First-principles data

[RPBE] InGaBi2 [I-42d], (102) surface (remark: on (102), C nearest to Ga, O to Bi and Ga): energy of CO2's fragments side by side in RPBE = 1.36 eV
[r²SCAN] LiInW2O8 [C2/c]: electronic permittivity by r2SCAN = 4.37
[HSE] beta-Sr2SiO4: theoretical least direct gap = 6.35 eV, density = 4.51 g/cm³, energy above competing phases = -51 meV/atom [observed: Sr2SiO4 (orthorhombic, Pnma): density = 4.5 g/cm³ (298 K)]
[r²SCAN] HgZn3O4 [Pmn21], (010) surface: ionization potential = 5.90 eV
[r²SCAN+rVV10] lithiowodginite (LiTa3O8), (110) facet, atoms: as cut: semilocal ionisation energy = 10.08 eV, semilocal electron affinity = 6.16 eV
[r²SCAN] PrZnGe [P6_3/mmc], (10-14) facet: adsorption energy of whole NH3 in r2SCAN = -0.97 eV
[HSE06+D3] MgAl2Se2S2 [R-3m]: theoretical least direct gap = 3.51 eV, theoretical band gap with spin-orbit coupling = 3.23 eV, density = 3.32 g/cm³, energy above competing phases = 26 meV/atom
[r²SCAN] AgCu2AsTe4 [I-42m]: volume = 28.0 Å³ per atom
[r²SCAN] Cs12KAu4 [Im-3]: bulk modulus = 3 GPa
[r²SCAN] 6H-Ba3ZnSb2O9, (10-10) facet: ionization potential = 4.79 eV
[r²SCAN+rVV10] hexagonal Cd(OH)2: density = 5.01 g/cm³, energy above competing phases = -21 meV/atom, cohesive energy = 3.53 eV/atom [observed: density = 4790 kg/m³ (trigonal, 288 K)]
[r²SCAN+rVV10] Pr2Au5Zn5 [Cmmm]: mean surface energy of the equilibrium shape = 1.35 J/m², flatness of the equilibrium shape = 1.01, elongation of the equilibrium shape = 1.06, sphericity of the equilibrium shape = 0.97, formation energy of a 5 nm particle = -0.337 eV per atom
[r²SCAN+rVV10] La5BiAs4 [R-3m]: density = 6.51 g/cm³, energy above competing phases = 14 meV/atom, cohesive energy = 5.31 eV/atom, states at Fermi level = 0.12 per eV per atom
[r²SCAN+rVV10] InGa3N4 [Pmn2_1]: density = 6.45 g/cm³, energy above competing phases = 17 meV/atom, cohesive energy = 4.42 eV/atom
[the study of a defect in DD-RSH-CAM (with r²SCAN's lattice and size correction)] CuAu-ordered Ga2AsP, Cd interstitial defect: defect's donor level by DD-RSH-CAM, below the conduction-band bottom = 0.31 eV, defect's deepest level by DD-RSH-CAM, from the nearer band edge = 0.66 eV
[r²SCAN] auricupride (Cu3Au), (221) facet: work function = 4.70 eV
[HSE] BaYAgSe3 [Cmcm]: complexity factor of the holes in HSE06 = 0.9, hole mass in HSE06, in the lightest direction = 0.38 mₑ, hole mass in HSE06, in the heaviest direction = 1.06 mₑ, least vertical distance from the holes' band to the next, near its edge, in HSE06 = 0.09 eV, assured complexity factor of the holes in HSE06 = 0.9, assured density-of-states mass of the holes in HSE06 = 0.54 mₑ
[r²SCAN+rVV10] PbTe2 [I4/mcm]: energy of the cheapest swap of two unlike atoms = 1.43 eV
[r²SCAN] Ca2Zn(PO4)2 [C2/m]: theoretical least direct gap = 4.79 eV
[GGA-PBEsol] CaPd2Ag [I4/mmm], (116) facet: work function = 3.58 eV
[r²SCAN] Cu3Ta22S36 [Cm], neutral Cu-site vacancy, at the Cu-rich extreme: defect formation energy = -0.26 eV
[HSE] Bi8Zn16V7SbO48 [P1]: theoretical band gap with spin-orbit coupling = 3.96 eV
[r²SCAN+rVV10] Ag16Sn7TcTe8S16 [Fmm2]: largest atomic moment = 0.54 μB, magnetisation = 0.00 T, lead of parallel spins over the best other order = -1 meV per magnetic atom
[r²SCAN+rVV10] CdI2-type MnI2: theoretical least direct gap = 2.53 eV [observed: MnI2 (P-3m1): band gap = 4.4 eV (film, 1 layer, scanning tunnelling microscopy and spectroscopy)]